Simulation summary

rev-vdW-DF2 gives neutral Ta on the Ti site in TiTaIr2Co4 (space group Pmm2, #25) (32 atoms per supercell) a DOS within ~0.4 eV of EF of 0.988 states/eV per atom.
r²SCANh predicts that Sc2NbVO8 (space group Amm2) (remark: doubtful: it includes the strain energy of another functional's geometry) has a ΔE_mix vs. Cmcm ScVO4 and Cmcm ScNbO4 of 7.190 meV/atom.
BEEF-vdW predicts that a neutral Ti-on-Co antisite in Ti2CrCo (space group Fm-3m) (32-atom cell) (remark: doubtful: the average over energy may be far from the value at the Fermi level itself, and can even change the other way) has a DOS within ~0.4 eV of EF of 1.079 states/eV per atom.
DFT (PBEsol) predicts that ordered In0.6Al0.3Ga0.1P0.4As0.6 (space group Pm, #6) has a hole effective mass mh* harmonically averaged over directions of 0.096 m₀ and a ΔE_mix vs. R3m In3Ga2P2As3 and R3m In3Al2P2As3 of -1.897 meV/atom.
TM predicts that neutral interstitial N in MgRhSi2 (space group Cmcm, #63) (32-site supercell, all Δμ = 0 relative to the elemental phases) (remark: doubtful: it includes the strain energy of another functional's geometry) has a ΔEf of -0.21 eV.
PET-OMAD-S (machine-learned potential) predicts that LiBeSb (space group P4/nmm, #129) has a volume per atom of 17.4 Å^3/atom. In experiments on LiBeSb (P63mc), the volume is 16.78 Å³/atom (diffraction).
HSE06 hybrid DFT gives a (11-20)-oriented surface of Ti6NO2 (space group P-31m, #162) (film thickness 10.2 Å) a theoretical E_gap of 0.00 eV.
HISS gives a (10-10)-oriented film of Y3PdAl3Si2 (~12 Å thick, indexed on the ordered crystal's axes, outermost Y replaced by La) an E_vac − EF of 2.22 eV.